First-principles data

MACE-MPA-0 (machine-learned potential) run on orthorhombic Pt4Si4TiZr2 in Immm, ε_[010] = +1.2%, uniaxial finished: volume per atom = 16.3 Å³/atom
SOGGA run on AgSbH6 in P4/mmm, P4/mmm order with 67% unlike pairs finished: volume per atom = 12.8 Å³/atom
HSE run on tetragonal GeMgP2 in I-42d, (001) in-plane biaxial strain of +3% finished: volume per atom = 22.3 Å³/atom
BEEF-vdW run on Co2InGe in Fm-3m finished: volume per atom = 14.1 Å³/atom
Stillinger-Weber (force field) run on tetragonal HgS2TeZn2 in I-4m2 finished: volume per atom = 24.5 Å³/atom
GGA-PBEsol run on orthorhombic Co2Ni4Pt in Imm2 finished: volume per atom = 11.2 Å³/atom
r²SCAN run on tetragonal CrO4Sc in I4_1/amd, input structure in space group I41/amd finished: volume per atom = 11.7 Å³/atom
GGA-PBEsol run on CrGaB2O6 in R-3, +1.5% uniaxial strain along [0001] finished: volume per atom = 8.7 Å³/atom
r²SCAN run on pavonite (AgBi3S5), (100) in-plane biaxial strain of -1.5% finished: volume per atom = 24.7 Å³/atom; vs lab value: unstrained AgBi3S5 (C2/m): volume = 24.56 Å³/atom (293 K, diffraction)
r²SCAN+SOC run on tetragonal Ru4Ta5W in P4/mmm finished: volume per atom = 15.9 Å³/atom
GGA-PBEsol run on orthorhombic In7Pb5 in Pmm2, (001) in-plane biaxial strain of +1.5% finished: volume per atom = 27.9 Å³/atom
MACE-MPA-0 (machine-learned potential) run on tetragonal CsO4PRb2 in I-42m finished: volume per atom = 21.5 Å³/atom
GGA-PBEsol run on monoclinic SSc4Zr in C2/c, at 0.5 GPa finished: volume per atom = 21.9 Å³/atom
N12 run on NaCl-type OSr finished: volume per atom = 16.8 Å³/atom; vs lab value: volume = 17.18 Å³/atom (diffraction)
GGA-PBEsol run on CdSr2RhO5 in Immm, -1.5% biaxial strain in the (001) plane finished: volume per atom = 13.7 Å³/atom
PET-OMAD-S (machine-learned potential) run on monoclinic Cd2HgSn2Te5 in Cm finished: volume per atom = 28.3 Å³/atom
r²SCAN run on monoclinic Al5As2Sb3 in C2 finished: volume per atom = 26.7 Å³/atom
GAM run on trigonal AsB6P3Sb2 in P3m1 finished: volume per atom = 13.9 Å³/atom
HSE run on cubic H6K2Pd in Fm-3m finished: volume per atom = 15.3 Å³/atom
GGA-PBEsol run on orthorhombic CoIrRhV in Pmmm, at 8 GPa finished: volume per atom = 12.2 Å³/atom
HSE run on orthorhombic Au7PtSc in Imm2 finished: volume per atom = 17.4 Å³/atom
LDA run on rhombohedral I2Sr in R-3m finished: volume per atom = 41.2 Å³/atom; vs lab value: I2Sr (Pbca): volume = 41.45 Å³/atom (diffraction)
r²SCAN+SOC run on cubic Hf4Ir4Mo3WZr4 in P-43m, (001) in-plane biaxial strain of +3% finished: volume per atom = 18.4 Å³/atom
r²SCAN run on YGa3 in Pm-3m finished: volume per atom = 19.1 Å³/atom
r²SCAN+D4 run on MgZnGa2Al2O8 in Imm2 finished: volume per atom = 9.8 Å³/atom
GGA-PBEsol run on Cr3P4 in Immm finished: volume per atom = 11.9 Å³/atom
MACE-MPA-0 (machine-learned potential) run on tetragonal AgMgPd2 in P4/mmm finished: volume per atom = 16.3 Å³/atom
GGA-PBEsol run on orthorhombic Fe3Se in Cmcm finished: volume per atom = 12.1 Å³/atom
r²SCAN run on hexagonal B2CaLaNi6Pt2 in P6/mmm finished: volume per atom = 13.5 Å³/atom
GGA-PBEsol run on tetragonal GaSrZn3 in I4mm finished: volume per atom = 19.6 Å³/atom
GGA-PBEsol run on orthorhombic Co4Ge2Hf2Si2Zr in Immm finished: volume per atom = 13.9 Å³/atom
PET-OMat-S (machine-learned potential) run on tetragonal CdSnTe2 in P4/mmm finished: volume per atom = 30.8 Å³/atom